Simulation summary

Within GGA-PBEsol, hcp cadmium metal is found to have a unit-cell edge length a of 2.966 angstrom, a lattice parameter c of 5.512 angstrom, a density of 8.892 g/cm³, an average distance from each atom to its closest neighbor of 2.966 angstrom, a smallest first-neighbour distance of cadmium of 2.966 angstrom and a maximum first-shell bond length around cadmium of 3.245 angstrom. Experimentally, it has a = 2.973, c = 5.605 Å (hcp, 293 K) and a density of 8.642 g/cm³ (hcp, 298 K, X-ray).

hexagonal Rh6B2Sn5 (space group P-62m, #189) (uniaxially strained by +0.8% along [11-20]) was studied in GGA-PBEsol, where its unit-cell edge length a equals 6.578 angstrom, its lattice parameter c equals 5.541 angstrom, its density equals 9.804 g/cm³, its average distance from each atom to its closest neighbor equals 2.378 angstrom, its smallest first-neighbour distance of tin equals 2.655 angstrom and its maximum first-shell bond length around tin equals 2.868 angstrom. In the lab, unstrained Rh6B2Sn5 (P-62m) shows a = 6.548, c = 5.573 Å.